Simulation summary

HSE run on SrMn2F6 (space group P-31m) finished: birefringence Δn (λ = 193 nm, HSE06 bands) = 0.020, 193 nm refractive index calculated with the HSE06 hybrid functional = 1.53
HSE run on cubic Zn4B6O12Se (space group I-43m, #217) finished: calculated minimum vertical gap between the valence and conduction bands = 6.20 eV; vs observed: band gap 4.42 eV (optical)
r²SCAN run on tetragonal lanthanum nickel carbide (La2Ni5C3) (space group P4/mbm, #127) finished: T_vis (daylight, 200 nm thick film) = 0.00 %, quasi-static Q_LSPR (−ε1/ε2) at 555 nm = 0.00, spectral reflectance at 555 nm = 42 %, 555 nm reflectivity contrast between light polarizations = 11 points
r²SCAN run on orthorhombic hafnium titanium carbide (HfTi2C3) (space group Immm, #71), (010) face finished: electron work function = 4.41 eV
r²SCAN run on Sr3IrO6 (space group P21/c) finished: calculated band gap = 0.78 eV
r²SCAN run on perovskite CaRhO3 (space group Pnma) finished: ωp,mid/ωp,max (principal values) = 0.97, solar absorptance αs (flat surface) = 64 %, T_vis (daylight, 10 nm thick film) = 31 %, quasi-static Q_LSPR (−ε1/ε2) at 633 nm = 0.00, spectral reflectance at 633 nm = 41 %, 633 nm reflectivity contrast between light polarizations = 4 points
a calculation of effective masses (r2SCAN on HSE06's structure, without spin-orbit coupling) run on rhombohedral Cd4TeS3 (space group R3m, #160) finished: abs(Ec↑ − Ec↓) = 0.00 eV, energy of the next band above the CBM at the same k-point, relative to the CBM = 1.41 eV, minimum energy spacing between the highest and second-highest valence bands near the band edge = 0.00 eV, lowest hole effective mass in any crystal direction = 0.50 m_e, absolute VBM offset between spin channels = 0.00 eV, separation ΔE between the top valence band and the next lower band at the hole band edge = 0.00 eV
the bands' velocities (r2SCAN, with PBEsol's spin-orbit correction) run on tetragonal Rh-Pt compound Rh5Pt2 (space group I4/mmm, #139) finished: r²SCAN intraband plasma frequency with spin-orbit coupling correction, if any = 7.04 eV
r²SCAN run on USn3 (space group Pm-3m) finished: largest atom-resolved magnetic moment = 2.49 μ_B, Js = 0.00 T, magnitude of the spin polarization at the Fermi level = 0.00 %, lowest energy among non-FM spin configurations, referenced to FM = -109 meV per magnetic atom
derived from the Bethe-Salpeter equation (on r2SCAN's bands, from G0W0's gap), with any spin-orbit correction run on ZnCrO4 (space group Cmcm) finished: lowest bright exciton energy (incl. any SOC shift) = 3.20 eV
r²SCAN run on tetragonal palladium indium telluride (Pd5InTe) (space group P4/mmm, #123) finished: shear modulus = 38 GPa, modulus of elasticity in tension = 104 GPa
r2SCAN, for the best-conducting or the mean polarisation run on orthorhombic calcium yttrium silicide (CaYSi2) (space group Amm2, #38) (remark: above a zero of ε1 at 1.40 eV that is too damped to count) finished: lowest plasmon excitation energy (polarization-averaged or polarized along the best-conducting direction) = 14.08 eV
r²SCAN run on Ta9O21(PO4) (space group I-4) finished: magnetic moment = 0.00 μ_B/atom
r2SCAN with the coupling to phonons run on monoclinic Y6N5F (space group C2/m, #12) finished: electronic heat capacity coefficient γel (r2SCAN functional) = 7.75 mJ/(mol K²)
Eliashberg theory (on r2SCAN's linear response, with PBEsol's spin-orbit correction) run on trigonal palladium telluride (Pd3Te4) (space group P-3m1, #164), spin-orbit: if heavy finished: isotropic Eliashberg Tc = 1.8 K, anisotropic Eliashberg Tc with the r2SCAN functional (incl. SOC correction, if any) = 2.0 K, electron-phonon coupling constant λ = 0.63, logarithmic average phonon frequency ω_log in r2SCAN, including any spin-orbit correction = 9.3 meV, γ (r2SCAN, with SOC correction if any) = 13.44 mJ/(mol K²), clean-limit London penetration depth (r2SCAN, with any spin-orbit correction) = 57 nm; vs observed: Pd1.5Te2 (alloy): superconducting temperature 2.21 K
r2SCAN+DMFT at 600 K with a fixed double counting, paramagnetic, with an assumed rate for phonons run on orthorhombic chromium manganese boride (CrMnB2) (space group Amm2, #38) finished: electrical resistivity at 600 K from dynamical mean-field theory = 61.7 μΩ·cm
r²SCAN run on rhombohedral Pr-Rh-Pd compound Pr3Rh7Pd2 (space group R-3m, #166) finished: mean atomic volume = 18.1 A^3/atom
r2SCAN+U run on cubic indium vanadium oxide (In2V2O7) (space group Fd-3m, #227) finished: largest atom-resolved magnetic moment = 0.82 μ_B, Js = 0.20 T, lowest energy among non-FM spin configurations, referenced to FM = 3 meV per magnetic atom
r2SCAN+rVV10 run on hexagonal barium strontium bismuth nitride (Ba3Sr3Bi2N2) (space group P6_3/mmc, #194) finished: bulk modulus = 39 GPa
HSE run on orthorhombic sodium aluminum phosphide (Na3AlP2) (space group Ibam, #72) finished: mean atomic volume = 22.4 A^3/atom; vs observed: volume 22.63 Å³/atom (diffraction)
r²SCAN run on orthorhombic Zr-Cu-Ga compound Zr3Cu4Ga4 (space group Immm, #71) finished: magnetic moment = 0.00 μ_B/atom
r2SCAN+rVV10 run on orthorhombic CCl2F2(131) surface (space group Fdd2, #43) finished: surface energy γ = 0.09 J m-2
r2SCAN+rVV10 run on BaAu3Sn4 (space group P4/mmm) finished: mean atomic volume = 25.4 A^3/atom
G0W0 from HSE06 with spin-orbit coupling run on orthorhombic Ba-Hg-Sn compound BaHgSn2 (space group Cmcm, #63), start: HSE06 finished: energy margin of the class assignment at the G0W0 level = 0.07 eV, signed inversion gap at the G0W0 level (negative when bands are inverted) = -2.19 eV